| crystal | symmetry | system | observed | functional | remark | result |
|---|---|---|---|---|---|---|
| orthorhombic CdP$_2$ (100) grown on cubic Cu$_3$VS$_4$ (100) | - | - | - | r2SCAN+rVV10 | - | interfacial work of separation 0.64 J m⁻²; interface dipole -1.00 eV |
| Ca$_2$Ir$_3$Sn | R$\bar{3}$m | - | - | r2SCAN meta-GGA | - | Ir quadrupolar coupling constant C$_Q$ (absolute value) 442 MHz; max. NQR freq. (Ir) 222 MHz |
| Li$_2$IrCuH$_6$ | P$\bar{3}$m1 | 193Ir Mössbauer effect | - | r2SCAN meta-GGA | - | Ir Mössbauer ΔE$_Q$ 1.15 mm/s; principal EFG component V$_{zz}$ at the Ir site 7.48 ×10²¹ V/m²; asymmetry parameter η of the Ir EFG tensor 0.00 |
| Ag$_2$InGaSe$_4$ | I$\bar{4}$ | - | AgGa0.5In0.5Se2 (alloy, I-42d): band gap = 1.4 eV (optical transmission edge) | GW (G0W0 from r2SCAN) | - | theoretical direct gap E$_g$^dir 1.39 eV; theoretical energy gap including spin-orbit interaction 1.35 eV; theoretical smallest direct gap including spin–orbit coupling (SOC) 1.35 eV |
| Zn$_4$BeS$_5$ | I$\bar{4}$m2 | Zn$_{i}$ defect | - | HSE06 hybrid DFT | further charges may be stable | transition level (2+/0) above E$_v$ 2.79 eV; transition level (2+/0) below E$_c$ 0.97 eV |
| Ca4N2S | Cmcm | - | - | HSE06 with spin–orbit coupling | - | intrinsic a-axis thermopower at 900 K -133 μV/K; intrinsic S$_{bb}$(900 K) -951 μV/K; intrinsic Seebeck coefficient along the c axis at 900 K -1017 μV/K |
| Tb$_3$WO$_6$(BO$_3$) | P6$_3$ | Vac$_{W}$ defect | - | r2SCAN with HSE06 band edges | further charges may be stable | 0–0 transition energy for electron capture starting from charge state -1 2.74 eV; reorganization energy for electron capture by the q = -1 defect 0.91 eV; mean phonon energy of the q → q − 1 electron-capture transition with q = -1 70 meV; lower bound on the electron–phonon coupling strength (Huang–Rhys S) for electron capture at defect charge -1 13.0; classical nonradiative multiphonon (NMP) barrier for electron capture in charge state -1 0.92 eV; peak photon energy emitted if electron capture by the -1 charge state is radiative 1.83 eV |
| FePdAu$_2$ | P4/mmm | - | - | r2SCAN meta-GGA | - | principal EFG component V$_{zz}$ at the Au site -0.63 ×10²¹ V/m²; asymmetry parameter η of the Au EFG tensor 0.00; Au quadrupolar coupling constant C$_Q$ (absolute value) 8.39 MHz; max. NQR freq. (Au) 4.20 MHz |
| Fe$_2$Ni$_3$Rh$_4$ | C2/m | - | - | r2SCAN with spin–orbit coupling | - | orbital moment μ$_L$ of Fe for spins parallel to [1 0 −0.70] 0.065 μB; orbital moment μ$_L$ of Fe for spins parallel to [0.44 0 1] 0.061 μB |
| half-Heusler yttrium platinum antimonide | - | - | band gap = 0.16 eV (high-temperature resistivity) | GW (G0W0 from r2SCAN) | - | theoretical energy gap 0.6 eV |
| Rb$_2$RhBr$_2$Cl$_4$ | I4/mmm | - | - | HSE06 hybrid DFT | - | theoretical energy gap 0.7 eV |
| C$_{18}$H$_{32}$MnN$_2$O$_8$P$_2$ | P$\bar{1}$ | - | - | r2SCAN with spin–orbit coupling | - | anisotropy constant K 0.0003 MJ/m³; magnetic anisotropy energy (MAE) 0.0010 meV per magnetic atom |
| LiBaVF6 | C2 | - | - | r2SCAN with spin–orbit coupling | - | orbital moment μ$_L$ of V for spins parallel to [−0.09 0 1] -0.038 μB |
| LaCuO3 | Ama2 | - | - | GW (G0W0 from r2SCAN) | - | theoretical energy gap 2.2 eV |
| La$_3$IrAl$_3$Sn$_2$ | P$\bar{6}$2m | - | - | r2SCAN meta-GGA | - | asymmetry parameter η of the La EFG tensor 0.17; principal EFG component V$_{zz}$ at the Ir site 2.14 ×10²¹ V/m²; asymmetry parameter η of the Ir EFG tensor 0.00 |
| tetragonal PTO | - | Al$_{Ti}$ defect, in the growth limit that most favours this defect | - | r2SCAN with HSE06 band edges | further charges may be stable | E$_f$(q = -1, E$_F$ = E$_{VBM}$) 1.71 eV |